DFT results

DFT (PBE) gives LaO₃V in Pnma, orthorhombic ((001) in-plane biaxial strain of +1%) an a-axis lattice constant of 5.650 Å, a lattice parameter b of 7.962 Å, a c-axis length of 5.494 Å, a crystal density of 6.392 g/cm3, a mean nearest-neighbour distance of 2.095 Å and a shortest center-to-vertex distance in the O coordination polyhedron of 2.012 Å. In the lab, LaO3V (GdFeO3-type orthorhombic perovskite, Pnma) shows a = 5.555, b = 7.849, c = 5.553 Å (300 K, on the paper's own axes). DFT (PBEsol) gives LaMnSi₂ in Cmcm, orthorhombic ((010) in-plane biaxial strain of -2%) an a-axis lattice constant of 4.025 Å, a lattice parameter b of 17.81 Å, a c-axis length of 3.912 Å, a crystal density of 5.921 g/cm3, a mean nearest-neighbour distance of 2.513 Å and a shortest center-to-vertex distance in the Mn coordination polyhedron of 2.328 Å. Experimentally, LaMnSi2 (Cmcm) has a = 4.191, b = 17.68, c = 4.073 Å (293 K, diffraction, on the paper's own axes). DFT (PBE) gives Ta3Nb4Ru7 in P4mm (+1.5% biaxial strain in the (001) plane) an a-axis lattice constant of 3.106 Å, a c-axis length of 23.55 Å, a crystal density of 11.86 g/cm3, a mean nearest-neighbour distance of 2.723 Å, a shortest center-to-vertex distance in the Ru coordination polyhedron of 2.663 Å and a distance from Ru to its farthest first-shell neighbor of 3.193 Å. r2SCAN meta-GGA predicts that TiTaGe2Si2 in F222 (-2.25% uniaxial strain along [100]) has an a-axis lattice constant of 4.795 Å, a lattice parameter b of 8.532 Å, a c-axis length of 8.713 Å, a crystal density of 8.016 g/cm3, a mean nearest-neighbour distance of 2.567 Å and a shortest center-to-vertex distance in the Si coordination polyhedron of 2.546 Å. PBE+D3(BJ) gives ordered InTe₀.₅Se₀.₂₅S₀.₂₅ in P3m1, trigonal ((0001) in-plane biaxial strain of +1.5%) an a-axis lattice constant of 4.209 Å, a c-axis length of 16.76 Å, a crystal density of 5.331 g/cm3, a mean nearest-neighbour distance of 2.735 Å, a shortest center-to-vertex distance in the S coordination polyhedron of 2.618 Å and a distance from S to its farthest first-shell neighbor of 2.618 Å. r2SCAN meta-GGA predicts that CdCeCuO₄ in I4mm, tetragonal has an a-axis lattice constant of 3.875 Å, a c-axis length of 11.69 Å, a crystal density of 7.193 g/cm3 and a mean nearest-neighbour distance of 2.119 Å. DFT (PBEsol) gives Al₅Co₂Cu₂Ni in P4mm, tetragonal an a-axis lattice constant of 2.855 Å, a c-axis length of 14.73 Å, a crystal density of 6.067 g/cm3, a mean nearest-neighbour distance of 2.475 Å, a shortest center-to-vertex distance in the Cu coordination polyhedron of 2.552 Å and a distance from Cu to its farthest first-shell neighbor of 3.012 Å. r2SCAN meta-GGA gives Cu₅Nb₂Ti₃ in P3m1, trigonal (pressure: 10 GPa) an a-axis lattice constant of 2.684 Å, a c-axis length of 22.15 Å, a crystal density of 7.776 g/cm3, a mean nearest-neighbour distance of 2.588 Å and an average Nb-site bond length (12 nearest neighbors) of 2.852 Å. DFT (PBEsol) predicts that ordered PbSnS₁.₂Te₀.₈ in Cm, monoclinic ((100) in-plane biaxial strain of +2.4%) has an a-axis lattice constant of 30.40 Å, a lattice parameter b of 4.375 Å, a c-axis length of 8.843 Å, a crystal density of 6.638 g/cm3, a mean nearest-neighbour distance of 2.881 Å and a shortest center-to-vertex distance in the Te coordination polyhedron of 3.044 Å. rev-vdW-DF2 predicts that Se₂Te₂VW in P-6m2, hexagonal (non-spin-polarized) has an a-axis lattice constant of 3.439 Å, a c-axis length of 13.05 Å, a crystal density of 8.050 g/cm3 and a mean nearest-neighbour distance of 2.618 Å. DFT-LDA predicts that Mg2SiGeO6 in R3 (+1% biaxial strain in the (0001) plane) has an a-axis lattice constant of 4.870 Å, a c-axis length of 13.41 Å, a crystal density of 4.436 g/cm3, a mean nearest-neighbour distance of 1.849 Å, a shortest center-to-vertex distance in the Si coordination polyhedron of 1.773 Å and a distance from Si to its farthest first-shell neighbor of 1.843 Å. DFT (PBEsol) predicts that C₃Hf₃SnTa in P3m1, trigonal (pressure: 6 GPa) has an a-axis lattice constant of 3.619 Å, a c-axis length of 11.18 Å, a crystal density of 11.41 g/cm3, a mean nearest-neighbour distance of 2.222 Å and an average Ta-site bond length (7 nearest neighbors) of 2.628 Å.